First-principles data

At the rev-vdW-DF2 level, tetragonal BaSrZn intermetallic (space group P4/nmm) shows a crystal density of 4.17 g cm⁻³, an energy relative to competing phases of 0 meV atom⁻¹ and a total DOS at the Fermi energy of 0.94 per eV per atom.
According to r2SCAN+rVV10, BaY2ZnO5 (space group Pnma) has a shear modulus of 70 GPa and a Young's modulus of 181 GPa.
According to strained cells' stresses (r2SCAN), rhombohedral Al2CaSb2O7 (space group R32) has a longitudinal (P-wave) modulus fed into AMSET of 108 GPa.
At the HSEsol, of the electrons alone, at long wavelengths level, rhombohedral AlCdSbTe (space group R3m) shows a n_max − n_min of 0.040 and an index of refraction (n) of 2.950.
At the r2SCAN level, orthorhombic Ho2Hg3Pb3 intermetallic (space group Pmmm) shows an electrical resistivity at 300 K of 29.6 micro-ohm cm.
At the r2SCAN level, olivine-type ScLiSiO4 shows a bulk modulus B0 of 113 GPa. When it is measured, the bulk modulus is 118 GPa (olivine, single crystal, 300 K, isothermal, K' fixed at 4, high-pressure X-ray diffraction).
According to r2SCAN with the coupling to phonons, orthorhombic Th2Pt3Al5 intermetallic (space group Cmc21) has a r2SCAN Sommerfeld coefficient of 10.41 mJ/(mol K²).
According to r2SCAN, orthorhombic TiFe14Al intermetallic (space group Cmmm) has a bulk modulus B0 of 160 GPa.
According to r2SCAN, tetragonal Ti3Mn2Hg intermetallic (space group P4/mmm) has a crystal density of 7.83 g cm⁻³, an energy relative to competing phases of -2 meV atom⁻¹, a crystal binding energy relative to isolated atoms of 3.62 eV per atom and a total DOS at the Fermi energy of 0.78 per eV per atom.
According to r2SCAN+rVV10, 2H-NbLiS2 (space group P63/mmc) has a V/N of 15.7 Å³/atom. In experiments on it, the volume is 15.49 Å³/atom (diffraction).
At the r2SCAN level, Ba9Ge4O (space group I4/m) shows an enthalpy of formation of -0.92 eV per atom.
According to HSE06, tetragonal BaTe2 (barium ditelluride) (space group I4/mcm) has a static relative permittivity of 11.1.